When PdTe2 (space group Pnnm) is calculated with MACE-MPA-0 (machine-learned potential), the V/N is 26.2 Å³/atom. In experiments on PdTe2 (P-3m1), the volume is 23.90 Å³/atom (113 K, diffraction).